Calculated properties

orthorhombic Ag$_2$SiSe$_3$ (space group Cmc2$_1$, orthorhombic) by DFT (r2SCAN) -> atomic volume 24.7 Å3/atom
monoclinic AlNbO4 (space group C2/m), -1.6% uniaxial strain along [010] by DFT (PBEsol) -> atomic volume 11.7 Å3/atom
monoclinic In$_5$GaSe$_6$ (space group Cm, monoclinic) by PET-OMAD-S+D3(BJ) (machine-learned potential) -> atomic volume 26.6 Å3/atom
orthorhombic tin monoxide (space group Pmn2$_1$, orthorhombic) by r2SCAN+D3(BJ) -> atomic volume 19.2 Å3/atom; vs experimental value: SnO (P4/nmm): volume = 18.13 Å³/atom (296 K, diffraction)
rhombohedral Sb$_2$Al$_5$P$_4$As$_3$ (space group R3m, rhombohedral) by GFN1-xTB (tight binding) -> atomic volume 23.0 Å3/atom
tetragonal Cu$_3$Sc$_3$SiSe$_8$ (space group P$\bar{4}$, tetragonal) by DFT (PBEsol) -> atomic volume 23.8 Å3/atom
orthorhombic Ga$_6$P$_4$SbAs (space group C222, orthorhombic) by vdW-DF-C09 -> atomic volume 22.4 Å3/atom
tetragonal TaTiNbMo$_5$ (space group I4mm, tetragonal) by hybrid DFT (HSE06) -> atomic volume 15.9 Å3/atom
rhombohedral Al$_4$NPSb$_2$ (space group R3m, rhombohedral) by DFT (PBEsol) -> atomic volume 21.8 Å3/atom
CaAg6Pb2 (space group P4/mmm) by DFT (PBEsol) -> atomic volume 21.5 Å3/atom
rhombohedral Ti$_2$V$_3$Mo (space group R$\bar{3}$m, rhombohedral) by optB88-vdW -> atomic volume 15.3 Å3/atom
tetragonal Fe$_7$Pd$_9$ (space group I4/mmm, tetragonal), (110) in-plane biaxial strain of +0.5% by DFT (r2SCAN) (remark: not the ground state) -> atomic volume 14.2 Å3/atom
Ti3InN (space group Pm-3m), -2.4% uniaxial strain along [001] by SevenNet-l3i5+D3(BJ) (machine-learned potential) -> atomic volume 14.2 Å3/atom
CoCu4Al5 (space group C2/m) by MACE-MPA-0 (machine-learned potential) -> atomic volume 13.7 Å3/atom
tetragonal Ir$_4$Ru$_5$Ni (space group P4/mmm, tetragonal) by DFT (r2SCAN) -> atomic volume 13.6 Å3/atom
Rb2AgLaCl6 (space group Fm-3m), +0.75% biaxial strain in the (110) plane by DFT (r2SCAN) -> atomic volume 32.5 Å3/atom
ZnCN2 (space group P63/mmc) by PET-OMat-S (machine-learned potential) -> atomic volume 11.0 Å3/atom; vs experimental value: ZnCN2 (I-42d): volume = 13.16 Å³/atom (293 K, diffraction)
trigonal AuCuIn$_2$Bi$_4$ (space group P3m1, trigonal), (0001) in-plane biaxial strain of +0.5% by DFT (PBEsol) -> atomic volume 26.9 Å3/atom
zinc-blende cadmium selenide by HSE06+D3(BJ) -> atomic volume 27.7 Å3/atom; vs experimental value: CdSe (P63mc): volume = 28.05 Å³/atom (diffraction)
orthorhombic Fe$_3$PtPdNi$_7$ (space group Fmmm, orthorhombic) by DFT (PBEsol) -> atomic volume 11.5 Å3/atom
NbW3S7Te (space group P3m1) by GFN1-xTB (tight binding) -> atomic volume 17.1 Å3/atom
monoclinic tritin tetroxide (space group P2$_1$/c, monoclinic), uniaxial strain ε = -0.75% along [001] by rev-vdW-DF2 -> atomic volume 16.8 Å3/atom
Ti2Sn (space group P63/mmc), +1.2% biaxial strain in the (10-10) plane by DFT-LDA -> atomic volume 17.4 Å3/atom; vs experimental value: unstrained Ti2Sn (P63/mmc): volume = 17.81 Å³/atom (diffraction)
rhombohedral copper carbodiimide (space group R$\bar{3}$m, rhombohedral) by DFT (PBEsol) -> atomic volume 9.9 Å3/atom; vs experimental value: CuCN2 (Cmcm): volume = 10.86 Å³/atom (diffraction)